{"compound": "VSSe", "space_group": "P63mc, No. 186", "system": "freestanding sheet, 2-layer", "method": "PW91", "density of states within about 0.2 eV of the Fermi level [states/eV per atom]": 0.821}
{"compound": "rock salt ZrN", "system": "neutral zirconium vacancy defect (VZr), 32-site supercell", "method": "DFT-r2SCAN", "density of states within about 0.4 eV of the Fermi level [states/eV per atom]": 0.313}
{"compound": "Ti2Ni2AlSb", "space_group": "R3m", "system": "neutral Ni vacancy (next to 3 Al, 1 Sb and 4 Ti), 24-atom cell", "method": "DFT-PBEsol", "mean outward shift of the defect site's first shell of neighbours [Å]": -0.043, "largest shift of a host atom [Å]": 0.161}
{"compound": "In2GaAs2Sb", "space_group": "Imm2, No. 44", "system": "(010) surface, d_slab = 6.4 Å", "method": "WC", "ionization potential [eV]": 4.56}
{"compound": "Hg3ZnSe2S2", "space_group": "Pm, No. 6", "method": "Stillinger-Weber (force field)", "bulk modulus [GPa]": 64}
{"compound": "ZnAl2P2I2", "system": "freestanding sheet", "method": "optB88-vdW", "mean in-plane Young's modulus of the sheet [N/m]": 21.43}
{"compound": "Hf2SSe3", "space_group": "Pm, No. 6", "system": "freestanding sheet, layer number N = 1", "method": "rev-vdW-DF2", "ionization potential [eV]": 5.77}
{"compound": "Cd4SSeTe2", "space_group": "R3m", "method": "PBE+D4", "computed gap between filled and empty levels [eV]": 0.081}
{"compound": "ScAl3N4", "space_group": "P3m1", "system": "(11-20) surface, 6.4 Å film", "method": "DFT-HSE06", "computed band gap [eV]": 3.67}
{"compound": "rutile HfO2", "space_group": "P42/mnm, No. 136", "system": "(001) surface, d_slab = 9.6 Å", "method": "WC", "electron affinity [eV]": 2.04, "experiment": "HfO2 (phase not stated): electron affinity 2.7 eV"}
{"compound": "HfSiC2", "space_group": "R3m, No. 160", "system": "(11-20) surface, d_slab = 9.8 Å", "method": "DFT-PBE", "remark": "doubtful: it includes the strain energy of another functional's geometry", "surface energy [J/m2]": 1.33}
{"compound": "MnP-type PtGe", "space_group": "Pnma", "method": "DFT-PBE", "density of states within about 0.2 eV of the Fermi level [states/eV per atom]": 0.269}
{"compound": "ZrSn3Se2S6", "space_group": "C2/m, No. 12", "method": "PET-MAD-S 1.6+D3(BJ) (machine-learned potential)", "volume [Å³/atom]": 23.7}
{"compound": "Zr2CN", "space_group": "P4/mmm", "system": "(110) surface, 7.0 Å film", "method": "AM05", "remark": "doubtful: it includes the strain energy of another functional's geometry", "surface energy [J/m2]": 1.70}
{"compound": "Ruddlesden-Popper Ba2RuO4", "system": "(001) surface, d_slab = 13.3 Å", "method": "DFT-PBEsol", "work function [eV]": 2.07}
{"compound": "MgCr2O4", "space_group": "I41/amd, No. 141", "method": "DFT-PBEsol", "largest spin moment on one atom [μB]": 2.702, "experiment": "ordered moment 1.63 μB (for Cr, neutron powder diffraction)"}
{"compound": "tetradymite-type Sb2SeTe2", "system": "freestanding sheet, 2-layer", "method": "PET-OMat-S+D3(BJ) (machine-learned potential)", "cleavage energy [J/m2]": 0.39}
{"compound": "RbTlO", "space_group": "P4/nmm", "system": "Cl substituting for O, 1 in 8", "method": "PBE+D4", "remark": "doubtful: the moment doesn't fit the electron count, so bands are partly filled on this k-mesh", "net spin moment of the cell [μB]": 0.546, "largest spin moment on one atom [μB]": 0.109}
{"compound": "BN", "space_group": "P-6m2, No. 187", "system": "freestanding sheet, 3-layer", "method": "PBE0@PBE", "electron affinity [eV]": 0.52, "experiment": "BN (cubic, F-43m): electron affinity -0.3 eV"}
{"compound": "rhombohedral graphite (C)", "space_group": "R-3m", "system": "sheet, 5 layers", "method": "DFT (LDA)", "work function [eV]": 4.53, "experiment": "C (graphene monolayer, P63/mmc): work function 4.63 eV (monolayer, ultraviolet photoelectron spectroscopy)"}
{"compound": "NbNiSi", "space_group": "F-43m, No. 216", "system": "(110) surface, d_slab = 6.0 Å", "method": "PET-OMat-S (machine-learned potential)", "surface energy [J/m2]": 1.87}
{"compound": "GaAlO3", "space_group": "R32, No. 155", "system": "zinc substitutional on aluminum (ZnAl), 25% Zn substitution", "method": "TASK", "computed widest gap near the Fermi level [eV]": 5.193, "computed gap between filled and empty levels [eV]": 0.000, "experiment": "GaAlO3 (alloy, R-3c): band gap 6.45 eV (film, XPS energy-loss onset)"}
{"compound": "CeSn3", "system": "slab model of the (111) surface, approx. thickness 8 Å, La instead of the outermost Ce", "method": "DFT-r2SCAN", "magnetic moment [μB/atom]": 0.10}
{"compound": "Rh", "space_group": "Fm-3m", "system": "(311) surface, 11.4 Å film", "method": "LDA (VWN)", "density of states within about 0.2 eV of the Fermi level [states/eV per atom]": 1.550}